CsGeB₃O₇ (Pna2₁, no. 33); BLYP; lattice constant a: 9.789 Å; lattice constant b: 10.604 Å; lattice constant c: 7.149 Å [experiment: a = 9.542, b = 9.823, c = 7.009 Å (293 K, diffraction, on the paper's own axes)]
alpha-NaFeO2-type KBiSe₂; revPBE+D3; lattice constant a: 4.226 Å; lattice constant c: 22.939 Å [experiment: a = 4.264, c = 23.029 Å (298 K, synchrotron powder diffraction)]
RuGa₂ (Fddd, no. 70); LAK; lattice constant a: 4.781 Å; lattice constant b: 8.326 Å; lattice constant c: 8.778 Å [experiment: a = 8.19, c = 8.712 Å (orthorhombic TiSi2 type, ceramic, powder XRD, on the paper's own axes)]
Na5Al3F14 (P4/mnc); revPBE; lattice constant a: 7.274 Å; lattice constant c: 10.776 Å [experiment: a = 7.01, c = 10.41 Å (chiolite)]
Li₂WO₃(TeO₃) (P2₁/c, no. 14); HSE; lattice constant a: 5.382 Å; lattice constant b: 13.079 Å; lattice constant c: 8.512 Å; cell angle β: 124.86 degrees
Cu (Fm-3m); r²SCAN; lattice constant a: 3.573 Å [experiment: a = 3.615 Å (fcc)]
α-nickel monosulfide (P6₃/mmc, no. 194); PBE+U; lattice constant a: 3.534 Å; lattice constant c: 5.631 Å [experiment: a = 3.43 Å (β, hP4)]
A15 Cr₃Ga (Pm3̄n, no. 223); HSE; lattice constant a: 4.990 Å [experiment: a = 4.645 Å (Cr3Si type)]
Nb₄AlC₃ (P6₃/mmc, no. 194); r2SCAN+rVV10; lattice constant a: 3.137 Å; lattice constant c: 24.238 Å [experiment: a = 3.13, c = 24.121 Å (powder, X-ray diffraction)]
B2 RhAl (Pm-3m); SCAN; lattice constant a: 2.959 Å [experiment: a = 2.981 Å (B2)]
gadolinium ferroborate (GdFe₃(BO₃)₄) (R32, no. 155); r²SCAN; lattice constant a: 9.570 Å; lattice constant c: 7.585 Å [experiment: a = 9.52, c = 7.544 Å (297 K, diffraction)]
FeB-type hafnium monosilicide; r2SCAN+D3; lattice constant a: 6.834 Å; lattice constant b: 3.754 Å; lattice constant c: 5.205 Å [experiment: a = 6.889, b = 3.772, c = 5.223 Å (diffraction, on the paper's own axes)]